- Mg2CdZnS4 (space group P3m1): DFT-PBEsol volume 22.2 Å³/atom
- Rb2GeS3 (space group C2/m), +1% biaxial strain parallel to (100): MACE-MPA-0+D3(BJ) (machine-learned potential) volume 30.9 Å³/atom; vs expt.: unstrained Rb2GeS3 (C2/m): volume 30.40 Å³/atom (296 K, diffraction)
- AgO (space group P42/mmc), +0.75% biaxial strain parallel to (001): DFT-r2SCAN volume 14.6 Å³/atom; vs expt.: unstrained AgO (C2/c): volume 13.31 Å³/atom (diffraction)
- Sn2ZrTiO6 (space group Fm-3m): PBE+U volume 13.5 Å³/atom
- ZnCu2P2 (space group I4/mmm): MACE-MPA-0 (machine-learned potential) volume 15.2 Å³/atom
- ZrTi3Si8 (space group Amm2): DFT-PBE volume 15.0 Å³/atom
- Na2CoSnO4 (space group C2/m): PET-OMat-S (machine-learned potential) volume 11.8 Å³/atom
- K5CuSb2 (space group R-3m), +1.2% biaxial strain parallel to (0001): DFT (LDA) volume 33.5 Å³/atom